First-principles data

Within PET-OMat-S (machine-learned potential), AsCaPd2Si (I4mm, tetragonal) is found to have a bulk elastic modulus of 97 GPa.
yttrium hafnium zirconium nitride (Y4HfZrN6) (C2/m, monoclinic) was studied in MACE-MPA-0 (machine-learned potential), where its atomic volume equals 14 Å³ per atom.
GeO8SiZr2 (C2/m, monoclinic) was studied in r2SCAN (remark: without LO-TO splitting), where its top zone-centre optical mode equals 831 1/cm.
indium gallium aluminum arsenide (InGa5AlAs7) (R3m, rhombohedral) was studied in PBEsol, where its elastic stiffness constant C33 equals 137.4 GPa, its elastic stiffness constant C44 equals 34.41 GPa, its polycrystalline Poisson's ratio ν (Hill average) equals 0.255, its Vickers hardness predicted by an empirical model equals 5.919 GPa, its longitudinal wave speed cL in a polycrystal equals 4.816 km/s and its transverse acoustic velocity vT in polycrystalline form equals 2.763 km/s.
Within SCAN, the Y-Co-Ga compound YCo4Ga (F-43m, cubic) (-1% uniaxial strain along [001]) is found to have a total magnetic moment per atom of 1.0 Bohr magnetons per atom. As measured, unstrained YCo4Ga (alloy, P6/mmm) has a saturation moment per atom of 0.7167 μB (4 K, magnetisation to 9 T).
indium bismuthide (F-43m, cubic) was studied in WC, where its D(E) averaged from about 0.4 eV below to about 0.4 eV above EF equals 0.141 states/eV per atom.
KGaTe2 (I-42d) was studied in HSE06, where its formation energy from the elements equals -0.8 eV/atom.
calcium scandium telluride (CaSc2Te3) (P-3m1, trigonal) was studied in SevenNet-l3i5 (machine-learned potential), where its formation energy from the elements equals -1.3 eV/atom.
AsCd2O6Y (R3, rhombohedral) was studied in r2SCAN+rVV10, where its CBM effective mass equals 0.30 m_0.
Within HSE06, potassium scandium chloride (K3ScCl6) (R-3, rhombohedral) (+0.8% uniaxial strain along [0001]) is found to have a lowest zone-center optical phonon frequency (negative if imaginary) of 53.73 1/cm.
Ga2Al2As3Bi (Cmm2) was studied in LDA (remark: without LO-TO splitting), where its top zone-centre optical mode equals 350 1/cm.
Within PET-MAD-S 1.6 (machine-learned potential), PtAl5 (I4/mcm) is found to have a formation energy from the elements of -0.5 eV/atom.
CaCdN4Si2 (I-4, tetragonal) was studied in SevenNet-0 (machine-learned potential), where its formation energy from the elements equals -0.9 eV/atom.
Within PBEsol, alpha-titanium (P63/mmc, hexagonal) (+1% uniaxial strain along [0001]) is found to have an atomic volume of 17 Å³ per atom. In experiments on unstrained Ti (P63/mmc), the volume is 17.64 Å³/atom (diffraction).
the Rh-Pd-Zn compound Rh2PdZn3 (P4/mmm, tetragonal) (at 12 GPa) was studied in HSE06, where its theoretical band gap Eg equals 0.0 eV.
MgZrIrRh (F-43m) was studied in SevenNet-l3i5 (machine-learned potential), where its atomic volume equals 17 Å³ per atom.
Mg2PbSb4Si (I-4, tetragonal) was studied in rVV10, where its theoretical band gap Eg equals 0.2 eV.
Within PBEsol, the Co-Ag-Al compound Co3Ag2Al (C2/m, monoclinic) is found to have a D(E) averaged from about 0.2 eV below to about 0.2 eV above EF of 0.852 states/eV per atom, a spin polarization near the Fermi level of -58.99 %, a GH of 53.42 GPa, an isotropic Young's modulus in the Voigt–Reuss–Hill (VRH) scheme of 143.8 GPa, a max. atomic spin moment ms of 1.746 Bohr magnetons and a polycrystalline Poisson's ratio ν (Hill average) of 0.346.
Within PBEsol, K2PtSSe (C2/c, monoclinic) is found to have an atomic volume of 25 Å³ per atom.
Cu2S3SeSnZn (P1, triclinic) (+1% uniaxial strain along [010]) was studied in PBEsol (remark: without LO-TO splitting), where its top zone-centre optical mode equals 327 1/cm.
CuGaO6Si2 (R32, rhombohedral) was studied in optB86b-vdW, where its D(E) averaged from about 0.2 eV below to about 0.2 eV above EF equals 0.220 states/eV per atom.
Within r2SCAN+SOC, LaPt4Zn (P-6m2) is found to have a D(E) averaged from about 0.2 eV below to about 0.2 eV above EF of 0.626 states/eV per atom.
the Pd-Ni-Cu-In compound PdNiCuIn (I-4m2, tetragonal) was studied in PBEsol, where its elastic stiffness constant C13 equals 146.1 GPa, its elastic stiffness constant C33 equals 207.9 GPa, its elastic stiffness constant C44 equals 77.82 GPa, its ħω_p (directional average) equals 6.288 eV, its in-plane Drude plasma frequency equals 5.398 eV and its Drude plasma energy ħω_p along the c axis equals 7.769 eV.
the Au-Pd-In compound AuPd2In (I4/mmm, tetragonal) was studied in r2SCAN, where its ρ0 × λ (∥ c) equals 8.156 10⁻¹⁶ Ω m².